{"formula": "wurtzite AlP", "sg": "P63mc", "xc": "PW91", "bulk modulus B [GPa]": 80, "lab value": "AlP (F-43m): bulk modulus = 95 GPa"}
{"formula": "zinc-blende Si0.5Ge0.5", "sg": "F-43m, no. 216", "xc": "PET-MAD-S 1.6 (machine-learned potential)", "bulk modulus B [GPa]": 78}
{"formula": "N3Ta2V", "sg": "P-6, no. 174", "xc": "MACE-MPA-0 (machine-learned potential)", "bulk modulus B [GPa]": 244}
{"formula": "Cl4K2Ni", "sg": "P4/mmm, no. 123", "xc": "PET-OMat-S+D3(BJ) (machine-learned potential)", "bulk modulus B [GPa]": 16}
{"formula": "CN2Nb2Ti", "sg": "P-6m2, no. 187", "xc": "PET-OMat-S (machine-learned potential)", "bulk modulus B [GPa]": 273}
{"formula": "GdHgMgPt", "sg": "F-43m, no. 216", "xc": "PET-OMat-S (machine-learned potential)", "bulk modulus B [GPa]": 76}
{"formula": "GeIn2O7Si", "sg": "Cm, no. 8", "xc": "SevenNet-0+D3(BJ) (machine-learned potential)", "bulk modulus B [GPa]": 133}
{"formula": "rock-salt zirconium carbide", "sg": "Fm-3m, no. 225", "xc": "revPBE", "bulk modulus B [GPa]": 216, "lab value": "bulk modulus = 220 GPa (single crystal, 298 K)"}
{"formula": "gallium arsenide", "sg": "P6_3/mmc, no. 194", "xc": "GFN1-xTB (tight binding)", "bulk modulus B [GPa]": 65, "lab value": "GaAs (cubic, F-43m): bulk modulus = 75 GPa"}
{"formula": "Al3O6Ti", "sg": "R3, no. 146", "xc": "MACE-MPA-0 (machine-learned potential)", "bulk modulus B [GPa]": 215}
{"formula": "molybdenum", "xc": "PET-OMat-S (machine-learned potential)", "bulk modulus B [GPa]": 246, "lab value": "bulk modulus = 272 GPa"}
{"formula": "OTeV", "sg": "Pmn2_1, no. 31", "xc": "PET-OMat-S (machine-learned potential)", "remark": "doubtful: it relaxed to a cell whose proportions differ from the given one's by over 8%", "bulk modulus B [GPa]": 28}
{"formula": "Au2Mg", "sg": "I4/mmm, no. 139", "xc": "GGA-PBEsol", "bulk modulus B [GPa]": 115}
{"formula": "zinc-blende silicon carbide", "xc": "rev-vdW-DF2", "bulk modulus B [GPa]": 215, "lab value": "bulk modulus = 210 GPa (cubic, polycrystal, 293 K)"}
{"formula": "FeO2S2Ta", "sg": "P2/m, no. 10", "xc": "PET-OMat-S (machine-learned potential)", "bulk modulus B [GPa]": 111}
{"formula": "C2TiV", "sg": "P4/mmm, no. 123", "xc": "PET-MAD-S 1.6 (machine-learned potential)", "bulk modulus B [GPa]": 222}
{"formula": "O5SnW", "sg": "Pm, no. 6", "xc": "PET-OMat-S (machine-learned potential)", "bulk modulus B [GPa]": 116}
{"formula": "Hf2O10Ta3", "sg": "C2/m, no. 12", "xc": "MACE-MPA-0 (machine-learned potential)", "bulk modulus B [GPa]": 289}
{"formula": "chalcopyrite silver indium selenide", "sg": "I-42d, no. 122", "xc": "GGA-PBE", "bulk modulus B [GPa]": 45, "lab value": "bulk modulus = 42 GPa (chalcopyrite)"}
{"formula": "cubic magnesium stannide", "xc": "GGA-PBE", "bulk modulus B [GPa]": 41, "lab value": "bulk modulus = 41 GPa"}
{"formula": "V2W3Zr", "sg": "Cmmm, no. 65", "xc": "SevenNet-l3i5 (machine-learned potential)", "bulk modulus B [GPa]": 227}
{"formula": "HfMgO5Ti", "sg": "Amm2, no. 38", "xc": "GGA-PBEsol", "bulk modulus B [GPa]": 161}
{"formula": "Li3Sb", "sg": "Fm-3m", "xc": "GGA-PBE", "bulk modulus B [GPa]": 33}
{"formula": "ordered ScIn0.5Ga0.5Se3", "sg": "P-6m2, no. 187", "xc": "MACE-MPA-0 (machine-learned potential)", "bulk modulus B [GPa]": 55}
{"formula": "AlF8K4Li", "sg": "C2/m, no. 12", "xc": "PET-MAD-S 1.6 (machine-learned potential)", "bulk modulus B [GPa]": 41}
{"formula": "ordered Cd0.5Hg0.5WO4", "sg": "P2, no. 3", "xc": "PET-OMAD-S (machine-learned potential)", "bulk modulus B [GPa]": 119}
{"formula": "wurtzite CdSe", "sg": "P63mc", "xc": "MS2", "bulk modulus B [GPa]": 51, "lab value": "bulk modulus = 55 GPa"}
{"formula": "copper gallium oxide", "sg": "P3m1, no. 156", "xc": "SevenNet-0 (machine-learned potential)", "bulk modulus B [GPa]": 112, "lab value": "CuGaO2 (delafossite, R-3m): bulk modulus = 202 GPa (powder)"}
{"formula": "tetragonal hafnium oxide", "xc": "PET-OMat-S+D3(BJ) (machine-learned potential)", "bulk modulus B [GPa]": 186, "lab value": "HfO2 (PbCl2 type, Pnma): bulk modulus = 340 GPa"}
{"formula": "HfPdS4", "sg": "P2/m, no. 10", "xc": "vdW-DF-C09", "bulk modulus B [GPa]": 50}
{"formula": "Cs6AuCuO2", "sg": "P-6m2", "xc": "MACE-MPA-0 (machine-learned potential)", "bulk modulus B [GPa]": 12}
{"formula": "LiInO2", "sg": "P-6m2", "xc": "MACE-MPA-0 (machine-learned potential)", "bulk modulus B [GPa]": 118}